Computed values

Crystal; Symmetry; Theory; Average volume per atom [Å^3/atom]; expt.
tetragonal ZnBa₅I₄; I4/m; r²SCAN+rVV10; 42.0; -
tetragonal YCsTe₄; P4/nbm; r²SCAN+rVV10; 36.8; -
monoclinic MgPa₂Ca₃As₆; C2/m; r²SCAN+rVV10; 25.0; -
CsNaSiF6; P312; r²SCAN; 18.0; -
Ti5Pt2C3; R-3m; r²SCAN; 12.5; -
TiV3C2As2; P3m1; r²SCAN; 12.1; -
orthorhombic In₂Rh₂Mg₇; Immm; r²SCAN; 19.7; -
rhombohedral ZrPu₃Na₄S₈; R-3m; r²SCAN; 22.9; -
tetragonal Fe₅Nb₂GeB₂; P4/mbm; r²SCAN; 11.1; -
Y2Rh3ZnGa4; P-4m2; r²SCAN; 17.7; -
hexagonal BiNa₂K₄As; P-6m2; r²SCAN+rVV10; 35.2; -
tetragonal RhFeLaGe₂; I-4m2; r²SCAN; 18.6; -
monoclinic Zn₃CoSc₆; P2₁/m; r²SCAN; 19.0; -
monoclinic VPuRbS₄; P2₁/m; r²SCAN+rVV10; 25.7; -
Fe2NiRh9; P4/mmm; r²SCAN; 13.4; -
cubic Re₂₄Zr₅; I-43m; r²SCAN; 15.9; volume = 15.47 Å³/atom (diffraction)
Tl2LaTbSe4; P2/m; r²SCAN+rVV10; 30.2; -
monoclinic Fe₂AgRbCl₈; C2/m; r²SCAN+U+rVV10; 28.3; -
CeCd2I8; C2/m; r²SCAN+rVV10; 41.9; -
half-Heusler TiCoSb; F-43m; r²SCAN; 16.7; -
cubic AgCu₂Hf; Fm-3m; r²SCAN; 15.1; -
EuZrI6; C2/c; r²SCAN+rVV10; 42.0; -
MnPt6Cu5; Cmmm; r²SCAN; 13.7; -
monoclinic ZnFeY₄; C2/c; r²SCAN; 26.1; -